Calculated properties

Task: estimate the r2SCAN result for CoZrAs in F-43m.
Answer: volume 16.3 Å³/atom

Task: estimate the r2SCAN+rVV10 result for CrAgRbO4 in P3m1.
Answer: volume 15.6 Å³/atom

Q: What does r2SCAN+rVV10 give for Sn2GaRbO6 in C2/m?
A: The volume is 14.1 Å³/atom.

Q: What does r2SCAN give for Ba2TlTeO6 in R-3?
A: The volume is 15.8 Å³/atom.

Q: What does r2SCAN+rVV10 give for ScNiGa5 in P4/mmm?
A: The volume is 15.8 Å³/atom.

Q: What does r2SCAN give for Zr3Mg2S6 in C2/m?
A: The volume is 19.2 Å³/atom.

Q: What does r2SCAN give for SnZrO3 in R3m?
A: The volume is 14.7 Å³/atom.

Task: estimate the r2SCAN result for Ni2NaAs2 in I4/mmm.
Answer: volume 16.1 Å³/atom

Q: What does r2SCAN give for ThCr2Si2-type Ru2BaAs2 in I4/mmm?
A: The volume is 21.5 Å³/atom.

Task: estimate the r2SCAN result for Mo2ScCsO8 in P-3m1.
Answer: volume 19.9 Å³/atom

Q: What does r2SCAN give for LaPSe in P21/m?
A: The volume is 25.2 Å³/atom.

Q: What does r2SCAN+rVV10 give for CAs2O5 in P212121?
A: The volume is 15.9 Å³/atom.

Task: estimate the r2SCAN+rVV10 result for half-Heusler BiPdSc.
Answer: volume 22.3 Å³/atom

Task: estimate the r2SCAN result for Ga2Cu3Lu in Cmmm.
Answer: volume 15.0 Å³/atom

Q: What does r2SCAN give for CuYCs2Br6 in Fm-3m?
A: The volume is 33.0 Å³/atom.

Task: estimate the r2SCAN result for NaPS3 in R3c.
Answer: volume 25.9 Å³/atom

Q: What does r2SCAN+rVV10 give for SnIr2Se2S in Pm?
A: The volume is 19.0 Å³/atom.

Task: estimate the r2SCAN result for FeLi4As2 in Pma2.
Answer: volume 15.5 Å³/atom

Q: What does r2SCAN give for CaPdSi in P213?
A: The volume is 21.4 Å³/atom.

Q: What does PBE0 give for chalcopyrite AlAgTe2?
A: The volume is 30.8 Å³/atom.
As measured, it has a volume of 29.31 Å³/atom (diffraction).

Q: What does r2SCAN give for Al3BaGe in I4mm?
A: The volume is 23.1 Å³/atom.

Task: estimate the r2SCAN result for RuLa2N4 in I4/mmm.
Answer: volume 13.8 Å³/atom

Q: What does r2SCAN+rVV10 give for digenite (Cu9S5)?
A: The volume is 14.5 Å³/atom.
As measured, it has a volume of 15.33 Å³/atom (diffraction).

Q: What does r2SCAN give for Nb2Na2TeS3 in P3m1?
A: The volume is 19.6 Å³/atom.